Simulation summary

Formula & Space group & Case & Method & Remark & Result & measured \\
\hline
Sr3V2Se7 & I4/mmm & at 1.5 GPa & BEEF-vdW & - & net magnetic moment μ 0.18 μB/atom & - \\
RuZrTi$_{2}$N$_{4}$ & P$\bar{6}$m2 & - & OFR2 & - & DOS near E$_{F}$ (about ±0.2 eV) 0.723 states/eV per atom & - \\
Al$_{4}$AuNi & P3m1 & - & r2SCAN meta-GGA & - & R(589 nm) 70.29 %; real refractive index (589 nm) 2.614; 589 nm extinction coefficient 4.705; real refractive index (193 nm) 0.722; 193 nm extinction coefficient 2.132 & - \\
PdNiRh$_{4}$Zr$_{2}$ & Cmmm & - & MS0 & doubtful: it includes the strain energy of another functional's geometry & E$_{form}$ -0.71 eV per atom & - \\
FeNi & R$\bar{3}$m & - & DFT (PBEsol) & - & DOS near E$_{F}$ (about ±0.2 eV) 0.921 states/eV per atom; mean Fermi velocity ⟨v$_{F}$⟩ 3.445 10⁵ m/s; spin polarisation in the vicinity of the Fermi level -41.62 %; max. atomic spin moment m$_{s}$ 2.406 Bohr magnetons; energy relative to the P42/mmc phase 49.10 meV/atom & FeNi (alloy, Fm-3m): ordered moment = 2.6 μB (for Fe, neutron diffuse scattering) \\
W$_{2}$ZrNbC$_{4}$ & Imma & Imma order with 62% unlike pairs & MACE-MPA-0 (machine-learned potential) & - & B$_{0}$ 353 GPa & - \\
Mg2YbWO6 & R3 & - & r2SCAN meta-GGA & doubtful & hole conductivity effective mass (directional harmonic mean) 2.992 m_0 & - \\
SnVTa$_{2}$Se$_{8}$ & P3m1 & -3% uniaxial strain along [11-20] & PBEsol+DMFT & - & largest paramagnetic-state d-shell local moment at long times 1.209 Bohr magnetons; largest unscreened (instantaneous) d-shell local moment 2.135 Bohr magnetons; quasiparticle mass enhancement 1/Z 1.722 & - \\
Cu$_{3}$W & Fm$\bar{3}$m & -3.6% biaxial strain in the (001) plane & r2SCAN-L & doubtful: the average over energy may be far from the value at the Fermi level itself, and can even change the other way & DOS near E$_{F}$ (about ±0.2 eV) 0.597 states/eV per atom & - \\
HfSrTeO$_{6}$ & P312 & - & DFT-LDA & - & calculated band gap 2.91 eV & - \\
ScCu7O12 & Im-3 & +1.5% biaxial strain in the (110) plane & r2SCAN meta-GGA & - & DOS near E$_{F}$ (about ±0.4 eV) 0.381 states/eV per atom; strain energy 3.733 meV/atom; mean in-plane stress σ$_{∥}$ (positive = tensile) 4.536 GPa & - \\
TlSbF$_{4}$ & C2 & - & DFT (PBEsol) & - & low-frequency dielectric constant 12.1 & - \\
SrCa3V2O8 & Amm2 & - & SevenNet-0 (machine-learned potential) & without LO-TO splitting & top zone-centre optical mode 733 cm⁻¹ & - \\
Co2Cu7Sn3 & P3m1 & - & SevenNet-0 (machine-learned potential) & - & lowest optical phonon frequency at Γ (imaginary shown as negative) 23.78 cm⁻¹ & - \\
Cu$_{2}$GeSb$_{2}$ & I$\bar{4}$2d & - & HSE06 hybrid DFT & - & DOS near E$_{F}$ (about ±0.2 eV) 0.079 states/eV per atom & - \\
beta-SnSe & Cmcm & - & r2SCAN meta-GGA & - & average electron effective mass 0.19 m_0 & - \\
SnIn$_{4}$Cu$_{3}$ & P4mm & - & rSCAN & - & calculated band gap 0.00 eV & - \\
Ba$_{5}$Se$_{4}$Te & I4/m & - & sX-LDA & - & calculated lowest direct bandgap 2.338 eV & - \\
IrNbSr$_{2}$O$_{6}$ & Fm$\bar{3}$m & - & SevenNet-l3i5 (machine-learned potential) & - & longitudinal sound velocity v$_{l}$ (polycrystalline) 6.100 km s⁻¹; speed of sound (shear waves, polycrystal) 2.951 km s⁻¹; Debye temperature from elastic wave velocities 418.7 K & - \\
C$_{6}$H$_{11}$Cl$_{3}$O$_{2}$ & P2$_{1}$/c & at 4 GPa & optPBE-vdW & - & atomic volume 8.7 Å^3/atom & C6H11Cl3O2 (P21/c) at ambient pressure: volume = 11.32 Å³/atom (223 K, diffraction) \\
Ge$_{2}$MnTe$_{4}$ & R$\bar{3}$m & +0.5% biaxial strain in the (0001) plane & rev-vdW-DF2 & doubtful & strain energy 0.272 meV/atom & - \\
Hg$_{2}$Sr$_{2}$As$_{3}$ & C2/m & - & DFT (PBEsol) & - & DOS near E$_{F}$ (about ±0.4 eV) 0.085 states/eV per atom & - \\
Co$_{2}$Ta & Fd$\bar{3}$m & on the lattice of PuCo2 & r2SCAN meta-GGA & - & net magnetic moment μ 1.17 μB/atom & - \\
IrCa$_{2}$O$_{4}$ & P4/mmm & - & r2SCAN meta-GGA & doubtful: a missing or small moment may come from starting with too little spin, or none & DOS near E$_{F}$ (about ±0.4 eV) 0.721 states/eV per atom & - \\